{"formula": "Ba8Pt3Pd2", "sg": "C2/m, #12", "xc": "r2SCAN", "cell volume per atom [Å³ per atom]": 41}
{"formula": "Sc2TiSnN", "sg": "P4/mmm", "case": "V substituting for Sc, 1 in 12", "xc": "PET-OMat-S (machine-learned potential)", "energy of substitution [eV]": 1.5}
{"formula": "Sc2GeO5", "sg": "I41/amd, #141", "xc": "r2SCAN", "single-crystal elastic constant C33 [GPa]": 197.0, "single-crystal elastic constant C44 [GPa]": 81.39, "ν_VRH": 0.288, "longitudinal sound velocity vl (polycrystalline) [km s⁻¹]": 8.470, "S-wave velocity of the polycrystalline material [km s⁻¹]": 4.623, "Debye characteristic temperature from elastic data [K]": 648.6}
{"formula": "PdSnF6", "sg": "P-31c, #163", "case": "Pd-site Cr, 1 out of 6", "xc": "r2SCAN", "remark": "doubtful: the cells may be in different spin or electronic states, so their differences needn't come from the stated change", "total magnetic moment per cell [Bohr magnetons]": 6}
{"formula": "α-ZrI2", "xc": "HSE06+D3", "calculated bandgap energy [eV]": 0.7, "experiment": "band gap 0.1 eV (α (β-MoTe2 type), approximate, electrical)"}
{"formula": "NaCdSb", "sg": "P4/nmm, #129", "xc": "r2SCAN", "unit-cell parameter a [Å]": 4.643, "lattice constant c [Å]": 7.679}
{"formula": "(100) PbSbO2I surface", "sg": "Cmcm, #63", "case": "thickness t = 11.5 Å", "xc": "HSE06", "calculated bandgap energy [eV]": 2.4, "experiment": "bulk PbSbO2I (alloy, I4/mmm): band gap 2.48 eV (UV/Vis diffuse reflectance)"}
{"formula": "Zr4RhGa", "sg": "I422, #97", "xc": "HSE06", "mean density of states in a window of roughly ±0.4 eV centred on EF [states/eV per atom]": 0.723}
{"formula": "Zr2O", "sg": "Pnnm, #58", "xc": "r2SCAN+rVV10", "cell volume per atom [Å³ per atom]": 16}
{"formula": "Ba2AuInO4", "sg": "P4/mmm, #123", "case": "In-site Cd, 1 out of 4", "xc": "mBEEF", "remark": "doubtful: the moment doesn't fit the electron count, so bands are partly filled on this k-mesh", "calculated largest energy gap near the Fermi level [eV]": 1.796, "calculated energy of the lowest unoccupied state relative to the highest occupied state [eV]": 0.000}
{"formula": "TaMo15", "sg": "Pm-3m, #221", "xc": "r2SCAN", "mean density of states in a window of roughly ±0.4 eV centred on EF [states/eV per atom]": 0.553}
{"formula": "MgYAg6", "sg": "C2/m, #12", "case": "Ag-site Pb (next to 8 Ag, 3 Mg and 1 Y), x_Pb = 16.7%", "xc": "PBEsol", "mean density of states in a window of roughly ±0.4 eV centred on EF [states/eV per atom]": 0.346}
{"formula": "BaPdTe", "sg": "Fdd2, #43", "xc": "HSE06", "calculated bandgap energy [eV]": 1.0}
{"formula": "MgAuCu2", "sg": "P4/mmm, #123", "case": "neutral Mg vacancy, 32-site supercell", "xc": "r2SCAN", "mean density of states in a window of roughly ±0.4 eV centred on EF [states/eV per atom]": 0.300}
{"formula": "GeSi5", "sg": "R3", "case": "neutral Ge vacancy (site 2 of 2), 48-atom cell", "xc": "r2SCAN0", "maximum local spin moment [Bohr magnetons]": 0.000}
{"formula": "Co2Al3Si", "sg": "Fd-3m, #227", "xc": "mBEEF", "mean density of states in a window of roughly ±0.4 eV centred on EF [states/eV per atom]": 0.326}
{"formula": "La3PSe2", "sg": "C2/m, #12", "xc": "r2SCAN+SOC", "remark": "doubtful: it includes the strain energy of another functional's geometry", "heat of formation [eV/atom]": -2.2}
{"formula": "Tl3Cd2I7", "sg": "Pbam, #55", "xc": "PBEsol", "unit-cell parameter a [Å]": 13.31, "b-axis length [Å]": 14.74, "lattice constant c [Å]": 4.503, "theoretical density [g/cm^3]": 6.486, "average nearest-neighbor distance [Å]": 3.034, "minimum interatomic distance [Å]": 2.769}
{"formula": "YB6", "sg": "Pm-3m, #221", "case": "B-site Se, 1 out of 24", "xc": "HSE06", "remark": "doubtful", "energy of substitution [eV]": 4.1}
{"formula": "LiSnBr3", "sg": "Cmc21, #36", "case": "2D sheet, thickness of 2 layers", "xc": "rev-vdW-DF2", "electron affinity [eV]": 3.9}
{"formula": "TiMn4Sn", "sg": "F-43m, #216", "case": "neutral Sn antisite on the Ti site, 24-site supercell", "xc": "PBEsol", "mean density of states in a window of roughly ±0.4 eV centred on EF [states/eV per atom]": 1.250, "spin polarization P close to the Fermi level [%]": 30.18, "total magnetic moment per cell [Bohr magnetons]": 12.46, "maximum local spin moment [Bohr magnetons]": 0.858}
{"formula": "Ni5Si3", "sg": "P63/mcm, #193", "case": "Ni-site Al (8-fold site), 1 out of 20", "xc": "PBEsol", "energy of substitution [eV]": 1.6}
{"formula": "MgPtAgGa", "sg": "F-43m, #216", "case": "Mg-site In, 1 out of 8", "xc": "HISS", "mean density of states in a window of roughly ±0.4 eV centred on EF [states/eV per atom]": 0.263}
{"formula": "(11-20) NdAl2Ge2 surface", "sg": "P-3m1, #164", "case": "thickness t = 6.3 Å", "xc": "PBEsol", "surface energy σ [J/m2]": 1.0}
{"formula": "Ga4Al3P7", "sg": "I-4m2", "xc": "PBEsol", "single-crystal elastic constant C13 [GPa]": 62.89, "single-crystal elastic constant C33 [GPa]": 131.4, "single-crystal elastic constant C44 [GPa]": 63.12, "ν_VRH": 0.258, "Vickers hardness (empirical model) [GPa]": 7.480}
{"formula": "(11-20) In4N3As surface", "sg": "P3m1, #156", "case": "thickness t = 5.5 Å", "xc": "N12", "calculated bandgap energy [eV]": 0.3}
{"formula": "Cu2GaAlO4", "sg": "Imm2", "case": "Hg substituting for Cu (site 2 of 3), 1 in 8", "xc": "DD-r2SCANH", "calculated energy of the lowest unoccupied state relative to the highest occupied state [eV]": 1.283, "total magnetic moment per cell [Bohr magnetons]": 1, "maximum local spin moment [Bohr magnetons]": 0.186}
{"formula": "(10-10) YNi4Ga2Al surface", "sg": "R-3m, #166", "case": "thickness t = 4.6 Å", "xc": "PBEsol", "mean density of states in a window of roughly ±0.2 eV centred on EF [states/eV per atom]": 0.703}
{"formula": "CsB3H8", "sg": "Cmcm", "case": "C substituting for B (5-fold site), 1 in 18", "xc": "r2SCAN+D3(BJ)", "total magnetic moment per cell [Bohr magnetons]": 1, "maximum local spin moment [Bohr magnetons]": 0.085}
{"formula": "Sc4RuZnGa2", "sg": "R-3m, #166", "xc": "PET-OMat-S (machine-learned potential)", "lowest optical phonon frequency at Γ (imaginary shown as negative) [cm⁻¹]": 96.03}
{"formula": "Tl2InTiCl6", "sg": "R-3, #148", "case": "Ti-site Pt, 1 out of 4", "xc": "r2SCAN+rVV10", "remark": "doubtful", "total magnetic moment per cell [Bohr magnetons]": 4}
{"formula": "ZrHfTa3Co", "sg": "I4/mmm", "xc": "PBEsol", "theoretical density [g/cm^3]": 13.81, "average nearest-neighbor distance [Å]": 2.780, "unit-cell parameter a [Å]": 4.530, "lattice constant c [Å]": 20.42, "avg. distance from Hf to its 12 NNs [Å]": 2.909, "avg. distance from Ta to its 12 NNs [Å]": 2.968}